Computed values

- Ge3Si (P3m1), -4.5% biaxial strain in the (0001) plane: PW91 atomic volume 21.2 Å3/atom
- CsMnSe2O8 (C2): PBE+U atomic volume 18.9 Å3/atom
- wurtz-stannite SnCdLi₂S₄, -1.5% (010) biaxial strain: GGA-PBE atomic volume 23.0 Å3/atom; vs experiment: unstrained SnCdLi2S4 (Pmn21): volume 22.48 Å³/atom (296 K, diffraction)
- ordered W₀.₅Mo₀.₅SeTe (P6̄m2, #187): r2SCAN+D3(BJ) atomic volume 22.8 Å3/atom
- GeSSe (P3m1), +1% uniaxial strain along [11-20]: DFT-LDA atomic volume 20.1 Å3/atom
- Ga₃PAs₂ (P3m1, #156): DFT-LDA atomic volume 21.5 Å3/atom
- CuAu-ordered Ga₀.₅Al₀.₅N, +1% (001) biaxial strain: vdW-DF atomic volume 11.7 Å3/atom
- ZrHfSnSrO₆ (R3m, #160), -1.5% (0001) biaxial strain: GGA-PBE atomic volume 14.4 Å3/atom
- ordered W₀.₅Mo₀.₅Se₂ (P6̄m2, #187): GFN1-xTB (tight binding) atomic volume 19.3 Å3/atom
- MoTi₂NbN₄ (P4/mmm, #123), P = 8 GPa: PET-OMat-S (machine-learned potential) atomic volume 9.9 Å3/atom
- V2NiB (I-4): GGA-PBE atomic volume 10.7 Å3/atom
- SnZnS2 (P-6m2): vdW-DF2 atomic volume 31.3 Å3/atom